formula & space group & system & method & remark & result & lab value \\
\hline
TaPt3Zn2 & P4/mmm & on the lattice of VPt3Zn2 & r2SCAN+D3(BJ)-ATM & - & electronic DOS in a window of about ±0.2 eV centered on the Fermi energy 0.304 states/eV per atom & - \\
Cu$_{5}$Sn & F-43m, no. 216 & - & WC & - & ΔE$_{f}$ 0.05 eV atom⁻¹ & - \\
Pt$_{2}$Se$_{2}$ClF$_{3}$ & P1, no. 1 & - & rVV10 & - & incompressibility 27 GPa & - \\
CdSiN$_{2}$ & I-42d, no. 122 & - & r2SCAN meta-GGA & - & VRH shear modulus G 96.47 GPa; VRH-averaged elastic modulus E 248.1 GPa; c$_{11}$ 311.4 GPa; c$_{12}$ 126.4 GPa; c$_{13}$ 159.9 GPa & - \\
Cu$_{2}$ZnSnSeTe$_{3}$ & Cm, no. 8 & - & r2SCAN meta-GGA & - & volume 27.2 Å^3/atom & - \\
SrLi$_{2}$SiSSe$_{3}$ & Cm, no. 8 & - & MACE-MPA-0 (machine-learned potential) & without LO-TO splitting & highest phonon wavenumber at q = 0 (without LO–TO splitting) 464 cm-1 & - \\
Nb$_{2}$AlSiGe & Imm2, no. 44 & - & PET-OMat-S (machine-learned potential) & - & volume 16.2 Å^3/atom & - \\
Ni$_{2}$PdO$_{4}$ & Cmmm, no. 65 & - & GAM & not the ground state & electronic DOS in a window of about ±0.4 eV centered on the Fermi energy 0.507 states/eV per atom; spin polarization near E$_{F}$ -59.06 %; largest on-site spin moment 1.550 μB & - \\
SnGe4Si7 & P3m1 & - & HISS & - & average electron effective mass 0.26 m_0 & - \\
Cd$_{4}$Cu$_{4}$As$_{3}$P & I4mm, no. 107 & - & r2SCAN meta-GGA & without LO-TO splitting & highest phonon wavenumber at q = 0 (without LO–TO splitting) 282 cm-1 & - \\
HfSiCSn & P3m1, no. 156 & at the lattice parameters of GeSiCSn & DFT (PBEsol) & - & calculated electronic band gap 0.00 eV & - \\
lead metatantalate & P4/mmm, no. 123 & under uniaxial strain of +2.25% in the [001] direction & DFT (PBEsol) & without LO-TO splitting & highest phonon wavenumber at q = 0 (without LO–TO splitting) 819 cm-1 & - \\
zinc-blende AlP & F-43m & -2.4% biaxial strain in the (111) plane & DFT (PBEsol) & - & volume 19.7 Å^3/atom & - \\
RhNiSi$_{4}$ & R-3m, no. 166 & - & r2SCAN meta-GGA & - & ρ 5.424 g/cm^3; nearest-neighbor distance averaged over all atoms 2.357 Å; length of lattice vector a 3.887 Å; lattice constant c 19.23 Å; average nearest-neighbor distance at the 8-coordinate Rh site 2.416 Å & - \\
Cd4SSe3 & Pmn21 & - & Hartree-Fock & - & frequency of the lowest Γ-point optical mode (negative values denote imaginary frequencies) 43.68 cm-1 & - \\
KAlTe$_{2}$ & I4/mcm, no. 140 & - & GW (G0W0@r2SCAN) & - & calculated lowest direct band-gap energy E$_{dir}$ 3.133 eV & - \\
Co$_{2}$Zn$_{2}$Ge & P-3m1, no. 164 & - & r2SCAN meta-GGA & - & ρλ figure of merit for c-axis transport 27.62 10⁻¹⁶ Ω m² & - \\
Ga$_{3}$Al$_{3}$P$_{2}$Sb$_{4}$ & P3m1, no. 156 & [11-20] axis strained by +1.5%, remaining dimensions unchanged & DFT (PBEsol) & - & frequency of the lowest Γ-point optical mode (negative values denote imaginary frequencies) 30.38 cm-1 & - \\
MnCo$_{2}$Sn & Fm-3m, no. 225 & under uniaxial strain of -3% in the [110] direction & HSE06 hybrid DFT & doubtful & ΔE vs. the undeformed cell 8.053 meV atom⁻¹; longitudinal stress in uniaxial tension (+) or compression (−) -5.317 GPa & - \\
Y$_{2}$ZrP$_{3}$ & I4/mmm, no. 139 & - & HSE06 hybrid DFT & - & electronic DOS in a window of about ±0.2 eV centered on the Fermi energy 0.228 states/eV per atom & - \\
BaSr2Tl3S3Cl3 & Cm & - & r2SCAN+rVV10 & - & average electron effective mass 0.35 m_0 & - \\
CaLa2Zn & P4/mmm & +1.6% biaxial strain in the (100) plane & PBEsol+D3(BJ) & - & volume 29.2 Å^3/atom & - \\
MgInAlSe$_{3}$S & P1, no. 1 & - & DFT (PBEsol) & - & static dielectric constant ε$_{0}$ 8.9 & - \\
ZrPtCoAl & F-43m, no. 216 & - & DFT-LDA & not the ground state; doubtful & ΔE$_{f}$ -0.76 eV atom⁻¹ & - \\
ordered Mg$_{0.2}$Zn$_{0.8}$O & I4/mmm, no. 139 & - & GW (G0W0@r2SCAN) & - & calculated electronic band gap 3.25 eV & Mg0.2Zn0.8O (wurtzite, P63mc): band gap 3.58 eV (film, 300 K, UV-Vis transmittance and reflectance) \\
Cd$_{8}$S$_{6}$SeTe & R3m, no. 160 & - & PET-OMat-S (machine-learned potential) & - & VRH shear modulus G 16.40 GPa; VRH-averaged elastic modulus E 44.22 GPa; c$_{11}$ 73.81 GPa; c$_{12}$ 36.17 GPa; c$_{13}$ 33.63 GPa; c$_{33}$ 82.34 GPa & - \\
BaGaAlSe$_{4}$ & P4/nbm, no. 125 & under biaxial strain of +1.5% in the (001) plane & MACE-MPA-0 (machine-learned potential) & without LO-TO splitting & highest phonon wavenumber at q = 0 (without LO–TO splitting) 369 cm-1 & - \\
Ir$_{2}$Rh$_{2}$Cu & Cm, no. 8 & at 5 GPa & r2SCAN meta-GGA & - & volume 13.3 Å^3/atom & - \\
HfZrS3Se & Pm & -1% uniaxial strain along [001] & HSE06+D3 & - & volume 23.6 Å^3/atom & - \\
Sr$_{2}$PdAl$_{2}$Ga & P-6m2, no. 187 & - & DFT (PBEsol) & - & electronic DOS in a window of about ±0.4 eV centered on the Fermi energy 0.610 states/eV per atom; VRH shear modulus G 26.82 GPa; VRH-averaged elastic modulus E 67.98 GPa; c$_{11}$ 108.5 GPa; c$_{12}$ 42.21 GPa; c$_{13}$ 31.02 GPa & - \\
MgNbNi2 & P4/mmm & - & r2SCAN-L & - & volume 14.0 Å^3/atom & - \\
Ba$_{2}$In & I4/mcm, no. 140 & - & HSE06 hybrid DFT & - & ΔE$_{f}$ -0.32 eV atom⁻¹ & - \\